According to r²SCAN, FeRhO2(OH)2 (space group P21/c) has a maximum local magnetic moment of 3.83 Bohr magnetons, a magnetization of 0.00 T and an energy gain of the FM state over the most stable alternative spin configuration of -155 meV per magnetic atom.
According to r²SCAN+rVV10, Fe2AsSe3 (space group C2/m) (no spin) has a D_calc of 7.35 g/cm³ and an atomization energy per atom of 3.78 eV per atom.
At the r²SCAN level, Ba6PdHg3 (space group Immm) shows a maximum local magnetic moment of 0.06 Bohr magnetons, a magnetization of 0.01 T, a magnitude of the spin polarisation of the Fermi-level density of states of 0.0 % and an energy gain of the FM state over the most stable alternative spin configuration of 8.4 meV per magnetic atom.
At the r²SCAN level, K2PtP2 (space group Cmcm) shows a D_calc of 4.53 g/cm³, a decomposition energy (negative if stable) of 250 meV per atom, an atomization energy per atom of 3.26 eV per atom and a Fermi-level density of states of 0.59 per eV per atom.
At the r²SCAN+rVV10 level, pseudocubic cadmium indium selenide shows a magnetic moment per atom of 0.00 μB per atom.
At the r²SCAN level, LiAlVO3 (space group C2/m) shows a maximum local magnetic moment of 2.04 Bohr magnetons, a magnetization of 0.00 T and an energy gain of the FM state over the most stable alternative spin configuration of -383 meV per magnetic atom.
According to r²SCAN, V2Si2O7 (space group C2/m) has a maximum local magnetic moment of 1.55 Bohr magnetons.
According to r²SCAN+rVV10, CsTiBr3 (space group P-6m2) has a mean atomic volume of 31.3 Å^3/atom. As measured, CsTiBr3 (P63/mmc) has a volume of 32.27 Å³/atom (diffraction).